At the r2SCAN level, MgAl2GeO6 (space group R3, No. 146) shows a calculated density of 4.540 g/cm3, an average nearest-neighbor distance of 1.873 angstrom, a lattice parameter a of 4.864 angstrom, a c of 13.22 angstrom and a ⟨d⟩ from the Al site to its 6 NNs of 1.926 angstrom. At the PBEsol level, strontium aluminosilicate (SrAl2Si2O8) (space group P-3, No. 147) shows an enthalpy of formation of -3.05 eV atom⁻¹. At the PET-OMat-S (machine-learned potential) level, V2CN (space group P-6m2, No. 187) shows a Voigt–Reuss–Hill shear modulus of 86.24 GPa, an E_Hill of 231.7 GPa, a Voigt-Reuss-Hill Poisson ratio ν_VRH of 0.343, a longitudinal wave speed cL in a polycrystal of 8.421 km s⁻¹, a shear sound speed (polycrystalline) of 4.114 km s⁻¹ and a Debye characteristic temperature from elastic data of 629.9 K. According to HSE06, Mo4S7Te (space group R3m, No. 160) (remark: without LO-TO splitting) has a maximum zone-center phonon frequency (no LO-TO splitting) of 461 cm^-1. According to HSE06, tantalum monoarsenide (TaAs) (space group I4_1md, No. 109) has an enthalpy of formation of -0.73 eV atom⁻¹. At the PBEsol level, Cu2CdSiSeTe3 (space group Cm, No. 8) shows a calculated bandgap of 0.29 eV. According to r2SCAN+D3(BJ), H2InBr5 (space group P1, No. 1) has an atomic volume of 28.6 Å³/atom. According to r2SCAN+D3(BJ), CaZnOS (space group P63mc) (+1.5% uniaxial strain along [11-20]) has a static dielectric constant of 10.1. At the PET-OMAD-S (machine-learned potential) level, Cd4SnTe5 (space group Immm, No. 71) (in the Pb4SnTe5 lattice) (remark: without LO-TO splitting) shows a maximum zone-center phonon frequency (no LO-TO splitting) of 91 cm^-1. At the HSE06 level, ScGaAl2N4 (space group P4mm, No. 99) (under an applied pressure of 6 GPa) shows a calculated bandgap of 1.85 eV. According to PBEsol, Mn2OsSi (space group Pmmm, No. 47) (in the Mn2FeSi lattice) has a minimum optical phonon frequency ω_min at the Γ point (imaginary modes negative) of 121.0 cm^-1. According to r2SCAN, LiYS2 (space group I4_1/amd, No. 141) has a mean clamped-ion dielectric constant of 5.440, a long-wavelength refractive index n∞ averaged over polarisation directions of 2.332 and an extraordinary minus ordinary refractive index of -0.046. At the LDA (VWN) level, ZrNbSe4 (space group P2/m, No. 10) shows a DOS within ~0.2 eV of EF of 0.480 states/eV per atom. At the r2SCAN level, CsAlS2 (space group C2/c, No. 15) (+0.8% [010] uniaxial strain) shows a static dielectric constant of 7.1. According to LDA, Mg2HfTiN4 (space group P2/m) (remark: doubtful: it includes the strain energy of another functional's geometry) has an enthalpy of formation of -1.70 eV atom⁻¹. At the HSE06 level, barium silicofluoride (BaSiF6) (space group R-3m, No. 166) shows a lattice parameter a of 7.254 angstrom, a c of 7.018 angstrom, a calculated density of 4.353 g/cm3, an average nearest-neighbor distance of 1.834 angstrom, a smallest first-neighbour distance of barium of 2.826 angstrom and a distance from Ba to its farthest first-shell neighbor of 2.860 angstrom. In the lab, it shows a = 7.185, c = 7.01 Å (298 K, X-ray powder diffraction) and a density of 4.29 g/cm³ (294 K). According to HISS, zinc(II) oxide (ZnO) (+2% strain along [11-20], no Poisson relaxation) has a calculated Eg^dir of 3.412 eV, an energy relative to the unstrained structure of 3.322 meV per atom and a uniaxial stress (+ tensile, − compressive) of 4.511 GPa. In experiments on unstrained ZnO (hexagonal, P63mc), the band gap is 3.3 eV. At the SevenNet-l3i5 (machine-learned potential) level, InPS3 (space group Immm, No. 71) shows an atomic volume of 26.7 Å³/atom. At the vdW-DF-cx level, Ba2SrCaAu (space group P4/mmm) shows a DOS within ~0.2 eV of EF of 0.659 states/eV per atom. At the PET-MAD-S 1.6 (machine-learned potential) level, NbSiC2 (space group R3m, No. 160) shows a single-crystal elastic constant C44 of 68.03 GPa, a Voigt-Reuss-Hill Poisson ratio ν_VRH of 0.287, a longitudinal wave speed cL in a polycrystal of 8.169 km s⁻¹, a shear sound speed (polycrystalline) of 4.462 km s⁻¹ and a Debye characteristic temperature from elastic data of 643.7 K. At the PBEsol level, Y3Zn2Si (space group P4/mmm) shows an enthalpy of formation of -0.45 eV atom⁻¹. At the PET-OMat-S (machine-learned potential) level, Ti3HfAl2C2 (space group P3m1, No. 156) shows an atomic volume of 14.7 Å³/atom. At the PBEsol level, KNaAu2Te2 (space group P-3m1, No. 164) (remark: without LO-TO splitting) shows a maximum zone-center phonon frequency (no LO-TO splitting) of 143 cm^-1. According to PET-OMAD-S+D3(BJ) (machine-learned potential), MgZn2Se3 (space group P31m, No. 157) has an enthalpy of formation of -0.78 eV atom⁻¹.